As measured, Pd (Fm-3m) has a shear modulus of 46.15 GPa (cubic, 298 K), a Young's modulus of 123 GPa (polycrystal, 293 K), a C11 of 227.1 GPa (single crystal, 300 K) and a C12 of 176.04 GPa (fcc, single crystal, 300 K, adiabatic). Within DFT-PBEsol, face-centered cubic palladium is found to have a DOS within ~0.2 eV of EF of 2.217 states/eV per atom, a ⟨vF⟩ of 2.952 10⁵ m/s, a Hill shear modulus of 53.68 GPa, a Hill-averaged Young's modulus of 148.1 GPa, an elastic constant C11 of 246.4 GPa and an elastic constant C12 of 183.9 GPa.
Within DFT-r2SCAN, WSn [P6/mmm] is found to have a phonon resistivity ρph perpendicular to c at room temperature of 33.39 μΩ·cm, a ρc (phonon-limited, 300 K) of 13.10 μΩ·cm, an electron-phonon coupling constant λ of 0.489 and a mean free path of electrons at room temperature of 6.207 nm.
Rb2Cu2HfS4 [C222] (+3% uniaxial strain along [001]) was studied in PET-MAD-S 1.6 (machine-learned potential), where its lowest zone-center optical phonon frequency (negative if imaginary) equals 51.16 1/cm.
Within DFT-r2SCAN, InAl3P2Sb2 [P-4m2] (fixed InGa3P2Sb2 cell) is found to have an average nearest-neighbor distance ⟨dNN⟩ of 2.519 Å and an average Al-site bond length (4 nearest neighbors) of 2.559 Å.
MgSbAs [Pna2_1] was studied in DFT-r2SCAN, where its hole eff. mass (directional harmonic avg.) equals 0.506 m0, its maximum phonon frequency at Γ (simulation cell) equals 300.8 1/cm and its ΔE_mix vs. Pna21 MgSb2 and Pna21 MgAs2 equals 11.24 meV atom⁻¹.
Within DFT-r2SCAN, TaNb5As2P4 [Imm2] (-3% equibiaxial strain in (001), other strain components zero) is found to have a lowest zone-center optical phonon frequency (negative if imaginary) of 62.71 1/cm.
Within vdW-DF3-opt1, Ba2Sn3O8 [C2/m] ((001) plane strained biaxially by +1.5%) is found to have an atomic volume of 16.5 Å3/atom.
TaNiGe2 [P4/mmm] was studied in HISS, where its DOS within ~0.2 eV of EF equals 0.599 states/eV per atom and its ⟨vF⟩ equals 3.987 10⁵ m/s.